compound; space group; system; method; remark; result; expt.
Sn6S; No. 163; +1% biaxial strain parallel to (0001); vdW-DF; -; DOS within ~0.4 eV of EF 0.509 states/eV per atom; -
LiCuTi4S8; F-43m; -; GGA-PBEsol; doubtful; DOS within ~0.4 eV of EF 0.465 states/eV per atom; -
NbW2MoSe8; No. 25; uniaxially strained by +2% along [001]; r²SCAN+rVV10; doubtful: the average over energy may be far from the value at the Fermi level itself, and can even change the other way; DOS within ~0.4 eV of EF 0.249 states/eV per atom; -
TaW2Mo3C6; P3m1; -; GGA-PBEsol; -; DOS within ~0.4 eV of EF 0.280 states/eV per atom; -
Na2IrO3; C2/m; -1.5% biaxial strain in the (001) plane; GGA-PBE; -; "DOS within ~0.4 eV of EF 0.476 states/eV per atom; spin polarisation near the Fermi level -44.48 %; highest spin magnetic moment among all atomic sites 0.614 Bohr magnetons; energy relative to the unstrained structure 4.001 meV/atom; mean in-plane stress σ∥ (positive = tensile) -3.192 GPa"; unstrained Na2IrO3 (C2/m): ordered moment 0.22 μB (single crystal, for Ir, single-crystal neutron diffraction)
Al3Ga3N4As2; No. 38; pressure: 10 GPa; r2SCAN meta-GGA; -; DOS within ~0.4 eV of EF 0.196 states/eV per atom; -
Sr3LaTaAl3O12; No. 38; uniaxially strained by +1.6% along [100]; GGA-PBEsol; -; "DOS within ~0.4 eV of EF 0.252 states/eV per atom; energy relative to the unstrained structure 2.166 meV/atom; uniaxial stress (tension positive) 3.877 GPa"; -
ordered Hf0.5Zr0.5N; No. 123; P4/mmm site ordering, fraction of unlike pairs = 22%; GGA-PBEsol; -; "DOS within ~0.4 eV of EF 0.310 states/eV per atom; energy relative to the P4mm ordering 1.383 meV/atom"; -
Mo6Cu7; No. 166; +3% biaxial strain parallel to (0001); GGA-PBEsol; -; "DOS within ~0.4 eV of EF 0.832 states/eV per atom; energy relative to the unstrained structure 27.26 meV/atom; mean in-plane stress σ∥ (positive = tensile) 10.83 GPa"; -
LiPdGaF6; No. 163; -; WC; -; DOS within ~0.4 eV of EF 0.557 states/eV per atom; -
Cu2CdSnO4; No. 162; -; DFT-LDA; -; DOS within ~0.4 eV of EF 0.170 states/eV per atom; -
MgTi2O4; No. 227; -; GFN1-xTB (tight binding); -; DOS within ~0.4 eV of EF 0.943 states/eV per atom; -
AuCuSn2; No. 156; -; optB88-vdW; -; DOS within ~0.4 eV of EF 0.338 states/eV per atom; -
Sr3TiRu2O9; No. 65; uniaxially strained by +1.5% along [100]; GGA-PBE; -; "DOS within ~0.4 eV of EF 0.354 states/eV per atom; spin polarisation near the Fermi level -20.25 %; highest spin magnetic moment among all atomic sites 1.218 Bohr magnetons; energy relative to the unstrained structure 1.866 meV/atom; uniaxial stress (tension positive) 3.187 GPa"; -
Co4NiSi10; No. 166; +4.5% [1-100]/[0001] shear strain; GGA-PBEsol; -; "DOS within ~0.4 eV of EF 0.299 states/eV per atom; energy relative to the unstrained structure 5.895 meV/atom; shearing stress (τ) 3.340 GPa"; -
EuYRu4Al6; No. 191; +0.75% [1-100]/[0001] shear strain; GGA-PBEsol; -; "DOS within ~0.4 eV of EF 1.075 states/eV per atom; spin polarisation near the Fermi level 25.60 %; highest spin magnetic moment among all atomic sites 6.423 Bohr magnetons; energy relative to the unstrained structure 0.211 meV/atom; shearing stress (τ) 0.533 GPa"; -
MnBi; P63/mmc; spins ferromagnetic; GGA-PBE; -; "DOS within ~0.4 eV of EF 0.524 states/eV per atom; spin polarisation near the Fermi level -8.11 %; highest spin magnetic moment among all atomic sites 3.530 Bohr magnetons"; MnBi (low-temperature phase, NiAs type, P63/mmc): ordered moment 4 μB (for Mn, 10 K, neutron diffraction)
AlTaS4; No. 187; -; PBE+rVV10L; -; DOS within ~0.4 eV of EF 0.645 states/eV per atom; -
TaW2MoTe8; No. 25; -; DFT-LDA; -; DOS within ~0.4 eV of EF 0.409 states/eV per atom; -
NbWMo2Se8; No. 156; pressure: 4 GPa; GGA-PBEsol; -; DOS within ~0.4 eV of EF 0.217 states/eV per atom; -
ZrP2; No. 62; uniaxially strained by +3% along [010]; RPBE; -; DOS within ~0.4 eV of EF 0.176 states/eV per atom; -
Ta6AlSiC4; P-6m2; -; GGA-PBEsol; -; DOS within ~0.4 eV of EF 0.321 states/eV per atom; -
TaNb2N3; No. 10; -; AM05; -; DOS within ~0.4 eV of EF 0.445 states/eV per atom; -
HfWZrC3; No. 164; pressure: 15 GPa; GGA-PBEsol; -; DOS within ~0.4 eV of EF 0.251 states/eV per atom; -
SnGe5Si2; P3m1; P3m1 order with 20% unlike pairs; GFN1-xTB (tight binding); -; DOS within ~0.4 eV of EF 0.106 states/eV per atom; -
NbW3S2Se6; No. 156; -; DFT-LDA; -; DOS within ~0.4 eV of EF 0.236 states/eV per atom; -
FeNiB2; No. 31; -; GGA-PBEsol; -; DOS within ~0.4 eV of EF 0.420 states/eV per atom; -
Co2NiSi6; No. 63; -; r2SCAN meta-GGA; -; DOS within ~0.4 eV of EF 0.252 states/eV per atom; -
SiC; No. 25; under biaxial strain of +4.5% in the (100) plane, other dimensions fixed; GGA-PBEsol; -; "DOS within ~0.4 eV of EF 0.153 states/eV per atom; energy relative to the unstrained structure 55.93 meV/atom; mean in-plane stress σ∥ (positive = tensile) 16.94 GPa"; -
TaNb2C3; No. 15; -; PW91; -; DOS within ~0.4 eV of EF 0.359 states/eV per atom; -
MoTiCN; No. 6; -; LAK; -; DOS within ~0.4 eV of EF 0.267 states/eV per atom; -
Ag2GeO3; Cmc21; -; DFT-LDA; doubtful; DOS within ~0.4 eV of EF 0.072 states/eV per atom; -